Computed values

Task: estimate the DFT (LDA) result for a (100)-oriented surface of ordered CdSe0.8Te0.2 (I-4) (t_film = 9.7 Å).
Answer: calculated band-gap energy 0.83 eV
Experiment gives CdSe0.8Te0.2 (alloy, P63mc) a band gap of 1.56 eV (film, optical absorption).

Q: What does DFT-PBEsol give for a neutral Nb vacancy (site 1 of 2) in Ta3Nb2TiC6 (P1) (24-atom cell) (remark: doubtful: it relaxed to a cell whose proportions differ from the given one's by over 8%)?
A: The electronic density of states near the Fermi level (within about 0.4 eV) is 0.276 states/eV per atom.

Task: estimate the DFT-r2SCAN result for Sc_Al (site 1 of 2) in D022 titanium trialuminide (I4/mmm) (on 1 of 27 sublattice sites).
Answer: ΔE_sub 0.57 eV

Q: What does HSE06+D3 give for a 2D form of LiCdI3 (C2/m) (2L)?
A: The cleavage energy is 0.15 J/m2.

Q: What does DFT-r2SCAN give for a neutral N interstitial in TiHf5C5N (P2/m) (24-atom cell, from the pure elements)?
A: The defect formation energy is 3.14 eV.

Q: What does r²SCAN+SOC give for a neutral Rh-on-Ru antisite (site 2 of 4) in TaRu2RhAl2 (P4mm) (48-atom cell, from the pure elements) (remark: doubtful: it includes the strain energy of another functional's geometry)?
A: The defect formation energy is -0.31 eV.

Q: What does optPBE-vdW give for HfZrTaTiO8 (P2) (remark: doubtful: it includes the strain energy of another functional's geometry)?
A: The Hf2TaTiO8–Zr2TaTiO8 mixing energy (C222 endmembers as reference) is 0.559 meV/atom.

Task: estimate the DFT-r2SCAN result for Hf4W2Al5Sn (P2/m) (distant dopant pair).
Answer: electronic density of states near the Fermi level (within about 0.4 eV) 0.543 states/eV per atom and pairwise interaction energy ΔE_int (positive = repulsive) 0.133 eV

Task: estimate the DFT-r2SCAN result for the (11-20) surface of Ru2NiCu5 (P3m1) (6.4 Å film).
Answer: work function 4.57 eV

Task: estimate the DFT-HSE06 result for Va_Mg^{×} (next to 12 Cu, 1 Mg and 3 Y) in Mg3YCu8 (P1) (36-site supercell).
Answer: electronic density of states near the Fermi level (within about 0.4 eV) 0.381 states/eV per atom

Task: estimate the DFT-r2SCAN result for the (110) surface of Mg2C (Fm-3m) (3.8 Å film) (remark: doubtful).
Answer: work function 3.54 eV

Q: What does LDA (VWN) give for a (010)-oriented surface of TaWMo2 (Imm2) (t_film = 9.0 Å)?
A: The electronic density of states near the Fermi level (within about 0.2 eV) is 0.704 states/eV per atom.

Task: estimate the DFT-r2SCAN result for As_N (site 2 of 2) in Nb2CN (P-6m2) (on 1 of 12 sublattice sites).
Answer: unit cell dimension a 3.032 Å, c 17.35 Å, mean dopant–neighbour distance over the 6 closest atoms 2.404 Å and ΔV_atom/V_atom 2.737 %

Task: estimate the DFT-r2SCAN result for a (100)-oriented surface of BaAgSF (P4/nmm) (t_film = 16.8 Å).
Answer: ionization potential (IP) 4.03 eV

Task: estimate the DFT-PBEsol result for a film, in (101) orientation, of Sc2O (approximately 12 Å thick, with Lu on the outermost Sc sites).
Answer: work function 3.09 eV

Q: What does DFT-r2SCAN give for ScRu2CoGa4 (R-3m)?
A: The electronic density of states near the Fermi level (within about 0.2 eV) is 0.318 states/eV per atom.

Q: What does DFT-PBEsol give for O_i^{×} in CoPdAs6 (C2/m) (32-atom supercell, elemental reference states)?
A: The defect formation energy is -0.91 eV.

Q: What does MACE-MPA-0 (machine-learned potential) give for a (100)-oriented surface of Hf6MoAl (I4/mmm) (t_film = 6.8 Å)?
A: The surface energy per unit area is 1.76 J/m2.

Task: estimate the BEEF-vdW result for a (100)-oriented surface of PtSbAs (P21/c) (t_film = 12.5 Å).
Answer: electronic density of states near the Fermi level (within about 0.2 eV) 0.321 states/eV per atom

Q: What does SevenNet-0 (machine-learned potential) give for a (11-20)-oriented surface of NiAgCu4Al2 (R3m) (t_film = 8.3 Å)?
A: The surface energy per unit area is 1.11 J/m2.

Q: What does r²SCAN+D3(BJ) give for Ga2Se3 (C2/m)?
A: The mean atomic volume is 25.1 Å3/atom.
When Ga2Se3 (Cc) is measured, the volume is 24.56 Å³/atom (diffraction).

Task: estimate the DFT-r2SCAN result for a (100)-oriented surface of RuWO5 (Pmma) (t_film = 5.8 Å).
Answer: work function 4.74 eV

Task: estimate the DFT-HSE06 result for a (100)-oriented surface of Fe2IrRh6 (C2/m) (t_film = 12.4 Å).
Answer: electronic density of states near the Fermi level (within about 0.2 eV) 0.696 states/eV per atom, spin polarisation in the vicinity of the Fermi level -8.15 % and max. atomic spin moment ms 3.618 μB

Task: estimate the DFT-r2SCAN result for a (001)-oriented surface of SrIr4Ga2Ge4 (I-42m) (t_film = 4.5 Å).
Answer: work function 4.87 eV

Task: estimate the BEEF-vdW result for Va_Li^{×} in K3LiIrO4 (C2/c) (36-site supercell).
Answer: calculated E_gap (HOMO-LUMO) 0.000 eV

Task: estimate the r²SCAN+rVV10 result for Au_Fe (12-fold site) in ε-Fe5Al8 (on 1 of 10 sublattice sites).
Answer: electronic density of states near the Fermi level (within about 0.4 eV) 0.400 states/eV per atom, spin polarisation in the vicinity of the Fermi level -28.68 %, net μ_spin per cell 15.27 μB and max. atomic spin moment ms 2.356 μB

Q: What does vdW-DF2 give for a 2D form of SiSbTe3 (R-3) (4L)?
A: The E_vac − E_CBM is 4.08 eV.

Task: estimate the DFT-PBEsol result for Te_Hg in Cu2HgSiSe4 (Pmn21) (on 1 of 4 sublattice sites) (remark: doubtful).
Answer: net μ_spin per cell 0.416 μB and max. atomic spin moment ms 0.082 μB

Task: estimate the DFT-r2SCAN result for a (11-20)-oriented surface of Ti2RhN (R-3m) (t_film = 8.7 Å).
Answer: work function 3.52 eV

Task: estimate the DFT-PBEsol result for a (001)-oriented surface of PbO2 (lead(IV) oxide) (Pnma) (t_film = 14.1 Å) (remark: doubtful: the gap is so narrow that the bands may be crossed or inverted).
Answer: calculated band-gap energy 0.11 eV
As measured, bulk PbO2 (β, P42/mnm) has an optical gap of 1.7 eV.

Q: What does DFT-r2SCAN give for a (11-20)-oriented surface of In2Ga2N3As (R3m) (t_film = 3.5 Å)?
A: The surface energy per unit area is 0.69 J/m2.

Q: What does DFT-r2SCAN give for the (0001) surface of TaCo3 (P63/mmc) (6.2 Å film)?
A: The net magnetization is 0.63 μB per atom.